[r²SCAN+U] FeMnO2 (space group I-42d): volume = 12.8 Å³ per atom
[r²SCAN+rVV10] K3As7 (space group P-3): formation energy ΔE_cp relative to the most competing phases = -3 meV atom⁻¹
[r²SCAN+rVV10] Cs2AgTaS4 (space group C2): density = 4.49 g/cc, formation energy ΔE_cp relative to the most competing phases = 5 meV atom⁻¹, cohesive energy per atom = 4.42 eV per atom
[r²SCAN+U] Sr2FeSbO6 (space group C2/m): calculated lowest direct bandgap = 2.56 eV
[r2SCAN] PbIrCe (space group P-62m): incompressibility = 104 GPa
[PBE] Ag4Mn (space group P-3m1): max. atomic moment = 3.81 μB, μ_0M = 0.00 T, spin polarization ratio at the Fermi energy (absolute value) = 0.0 %, energetic preference for ferromagnetism over the lowest-lying alternative ordering = -120 meV per magnetic atom
[r2SCAN] LuAlB2O6 (space group R-3): density = 5.60 g/cc, formation energy ΔE_cp relative to the most competing phases = 10 meV atom⁻¹, cohesive energy per atom = 6.88 eV per atom
[diffusion Monte Carlo on cohesion (with LDA's fixed nodes)] AlPO4 (space group I-4): E_coh (DMC) = 5.94 eV per atom
[r2SCAN] Ga2Zn2Rb3F13 (space group I4/mmm), no spin: calculated energy band gap = 3.70 eV
[r2SCAN] h-MnLiBO3: max. atomic moment = 4.08 μB, μ_0M = 0.00 T, energetic preference for ferromagnetism over the lowest-lying alternative ordering = -21 meV per magnetic atom
[r²SCAN+U] TiCaGeO5 (space group C2/c): net magnetization = 0.00 μB per atom
[r²SCANh] MgBeH4 (space group Cmcm): formation energy per atom = -0.17 eV per atom
[r2SCAN] BeCN2 (space group Pbcm): net magnetization = 0.00 μB per atom
[PBE] LiTa2B6 (space group P6/mmm): volume = 8.9 Å³ per atom
[r2SCAN] Lu2Te3 (space group Fddd): incompressibility = 36 GPa
[r²SCAN+U+rVV10] zircon-type ThSiO4: volume = 13.4 Å³ per atom; vs experiment: volume 13.45 Å³/atom (diffraction)
[PBE] KBa2InTe4 (space group I-42m): net magnetization = 0.00 μB per atom
[PBE] double perovskite RuHoSr2O6: volume = 13.9 Å³ per atom; vs experiment: volume 13.62 Å³/atom (diffraction)
[r²SCAN+rVV10] CoCuCsS2 (space group I-4m2): density = 4.95 g/cc, formation energy ΔE_cp relative to the most competing phases = -19 meV atom⁻¹, cohesive energy per atom = 3.99 eV per atom
[HSE06] RhNa3H4 (space group I4/mmm): calculated lowest direct bandgap = 1.51 eV
[HSE06] TaScBa2Se6 (space group P-3m1): calculated energy band gap = 0.00 eV
[r²SCAN+rVV10] Ta2In2SrO7 (space group I4/mmm): volume = 15.0 Å³ per atom
[r²SCAN+D4] O3N2H6S4 (space group P1): net magnetization = 0.00 μB per atom
[PBE] BeK4P2 (space group R-3m): volume = 32.7 Å³ per atom; vs experiment: volume 32.36 Å³/atom (diffraction)
[r²SCAN+rVV10] RuAlCl7 (space group P-1): max. atomic moment = 1.13 μB, μ_0M = 0.00 T, energetic preference for ferromagnetism over the lowest-lying alternative ordering = -4 meV per magnetic atom
[r²SCAN+rVV10] CaNaKBr4 (space group Imma): net magnetization = 0.00 μB per atom
[r²SCAN+rVV10] MnNiS2 (space group Pmc21): formation energy per atom = -0.72 eV per atom
[r2SCAN] CrNaRbO4 (space group P-3): G = 8.9 GPa, Young's modulus of elasticity = 24 GPa
[r²SCAN+U] RbCr2F6 (space group P212121): volume = 17.0 Å³ per atom
[r²SCAN+U] CoMn2F6 (space group P42/mnm): net magnetization = 0.00 μB per atom
[r2SCAN] UFeSi2 (space group P21/m), no spin: volume = 15.5 Å³ per atom
[r²SCAN+rVV10] Cs2La3YCl14 (space group P21/m): net magnetization = 0.00 μB per atom